HSE06 gives Ba2SbVO6 (Pm) a calculated electronic band gap of 0.00 eV.
r2SCAN+rVV10 gives monoclinic YSc<sub>2</sub>In<sub>2</sub>N<sub>5</sub> (Cm, monoclinic) (+2% biaxial strain parallel to (001), zero out-of-plane strain) a hole conductivity effective mass (directional harmonic mean) of 0.742 m_0.
LDA predicts that simple cubic Bi (Pm-3m) (started as Pm-3m) has a calculated electronic band gap of 0.00 eV. When Bi (phase not stated) is measured, the band gap is 0.8 eV (monolayer, planar honeycomb bonded to SiC(0001), topologically nontrivial gap).
PET-OMat-S (machine-learned potential) predicts that tetragonal MnFePt<sub>3</sub>Ni<sub>3</sub> (P-4m2, tetragonal) has a lowest Γ-point phonon frequency excluding acoustic modes (imaginary reported as negative) of 89.30 1/cm.
PBE predicts that tetragonal MoCrNi<sub>2</sub> (P4/mmm, tetragonal) (+1.2% isotropic strain within the (001) plane) (remark: doubtful) has a near-Fermi-level density of states (DOS, window half-width ≈ 0.2 eV) of 1.205 states/eV per atom, an average electron speed at the Fermi level of 2.949 10⁵ m/s, an energy difference ΔE with respect to the unstrained lattice of 3.552 meV/atom and an average in-plane stress (σ<sub>xx</sub> + σ<sub>yy</sub>)/2 (tensile > 0) of 3.870 GPa.
MS2 gives W3TaSi8 (P2/m) a near-Fermi-level density of states (DOS, window half-width ≈ 0.4 eV) of 0.224 states/eV per atom.
PBE predicts that trigonal LiCuB<sub>2</sub>Si<sub>2</sub> (P-3m1, trigonal) has a ΔH<sub>f</sub> of 0.15 eV atom⁻¹.
PBE gives tetragonal Sr<sub>2</sub>TiSnO<sub>6</sub> (I4/m, tetragonal) (ε = +3% along [001], all other strain components zero) a calculated minimum vertical band gap of 2.636 eV.
PBEsol gives B2 CoFe (Pm-3m, cubic) (+2% isotropic strain within the (001) plane) a volume of 11.3 A^3/atom. Experiment gives unstrained CoFe (Pm-3m) a volume of 11.66 Å³/atom (diffraction).
PBE+U predicts that Cr2Mn2O7 (Fdd2) has a lattice parameter a of 7.957 Å, a unit-cell parameter b of 20.65 Å and a lattice parameter c of 6.741 Å.
PBEsol gives orthorhombic MgCd<sub>4</sub>SSe<sub>4</sub> (Imm2, orthorhombic) a calculated electronic band gap of 0.83 eV.
MACE-MPA-0 (machine-learned potential) gives In2Al3P2As3 (R3m) (-0.5% biaxial strain in the (11-20) plane) an energy difference ΔE with respect to the unstrained lattice of 0.510 meV/atom and an average in-plane stress (σ<sub>xx</sub> + σ<sub>yy</sub>)/2 (tensile > 0) of -0.670 GPa.
PBE gives monoclinic Ti<sub>3</sub>SiO<sub>8</sub> (C2/m, monoclinic) (-0.8% isotropic strain within the (001) plane) a hole conductivity effective mass (directional harmonic mean) of 2.674 m_0, an energy difference ΔE with respect to the unstrained lattice of 1.532 meV/atom and an average in-plane stress (σ<sub>xx</sub> + σ<sub>yy</sub>)/2 (tensile > 0) of -2.858 GPa.
Stillinger-Weber (force field) gives trigonal ZnS (P3m1, trigonal) (-2.4% isotropic strain within the (0001) plane) a volume of 19.4 A^3/atom. In the lab, unstrained ZnS (10-layer polytype, P63mc) shows a volume of 19.76 Å³/atom (diffraction).
r2SCAN gives monoclinic TaNbO<sub>5</sub> (Pm, monoclinic) (+2.4% isotropic strain within the (001) plane) a volume of 14.3 A^3/atom.
r2SCAN predicts that trigonal InBNSb (P3m1, trigonal) (-0.75% isotropic strain within the (11-20) plane) (remark: doubtful: it includes the strain energy of another functional's geometry) has an energy difference ΔE with respect to the unstrained lattice of 2.391 meV/atom.
r2SCAN predicts that monoclinic W<sub>4</sub>FeNiB<sub>4</sub> (C2/m, monoclinic) has a near-Fermi-level density of states (DOS, window half-width ≈ 0.2 eV) of 0.361 states/eV per atom.
PBE predicts that rhombohedral SnSi<sub>6</sub>C<sub>7</sub> (R3m, rhombohedral) (+4.5% shear deformation between [0001] and [1-100]) has a nearest-neighbor distance averaged over all atoms of 1.904 Å, a distance from silicon to the closest atom in its first coordination shell of 1.849 Å and a d<sub>max</sub> from Si to its first coordination shell of 1.951 Å.
LDA gives monoclinic ScTaCl<sub>8</sub> (P2, monoclinic) (+2% biaxial strain parallel to (001), zero out-of-plane strain) a calculated electronic band gap of 1.96 eV.
PET-OMat-S (machine-learned potential) gives Ga2AlAsSb2 (Imm2) a volume of 27.9 A^3/atom.
MS2 predicts that orthorhombic RuCo<sub>3</sub>Cu<sub>2</sub> (Pmmm, orthorhombic) has a total magnetic moment per atom of 0.98 μB/atom.
SCAN gives RbNb4O5F (P4/mmm) (remark: doubtful: it includes the strain energy of another functional's geometry) a ΔH<sub>f</sub> of -2.61 eV atom⁻¹.
PET-OMat-S (machine-learned potential) predicts that tetragonal SrTaO<sub>2</sub>Se (P4/mmm, tetragonal) has a lowest Γ-point phonon frequency excluding acoustic modes (imaginary reported as negative) of -115.9 1/cm.
LDA predicts that NbMnB4 (Pmmm) has a total magnetic moment per atom of 0.00 μB/atom.
r2SCAN predicts that orthorhombic Ti<sub>3</sub>Sn (Cmcm, orthorhombic) (uniaxial strain ε = +1% along [010]) has a lattice parameter a of 5.716 Å, a unit-cell parameter b of 10.61 Å, a lattice parameter c of 4.726 Å, a mass per unit volume of 6.082 g/cm³, a nearest-neighbor distance averaged over all atoms of 2.811 Å and a distance from titanium to the closest atom in its first coordination shell of 2.761 Å. When Ti3Sn (Cmcm) is measured, a = 5.87, b = 10.37, c = 4.76 Å (93 K, powder X-ray diffraction, on the paper's own axes). When unstrained Ti3Sn (P63/mmc) is measured, the density is 6 g/cm³.
MACE-MPA-0 (machine-learned potential) gives orthorhombic V<sub>2</sub>O<sub>5</sub> (Cmmm, orthorhombic) a lowest Γ-point phonon frequency excluding acoustic modes (imaginary reported as negative) of -391.4 1/cm.
PBEsol+D3(BJ) predicts that CsBa2PI2 (P-6m2) has an electron band mass of 0.40 m_0.
optB88-vdW gives rhombohedral VNb<sub>2</sub>TaC<sub>4</sub> (R3m, rhombohedral) (uniaxial strain ε = +1.5% along [0001]) a near-Fermi-level density of states (DOS, window half-width ≈ 0.2 eV) of 0.411 states/eV per atom.
r2SCAN gives rhombohedral HfZrO<sub>4</sub> (R-3m, rhombohedral) (pressurized to 4.5 GPa) an electron band mass of 0.93 m_0.
RPBE predicts that a sheet of MgPb2O3 has a calculated electronic band gap of 2.96 eV.
PET-OMat-S (machine-learned potential) gives rhombohedral ZnCdGeSiO<sub>6</sub> (R3, rhombohedral) (uniaxial strain ε = +2% along [0001]) an energy difference ΔE with respect to the unstrained lattice of 0.673 meV/atom and a uniaxial normal stress (compression negative) of 0.230 GPa.
AM05 predicts that cubic SrTiO<sub>3</sub> (Pm-3m, cubic) (+1.5% isotropic strain within the (001) plane) (remark: doubtful) has a hole conductivity effective mass (directional harmonic mean) of 1.175 m_0.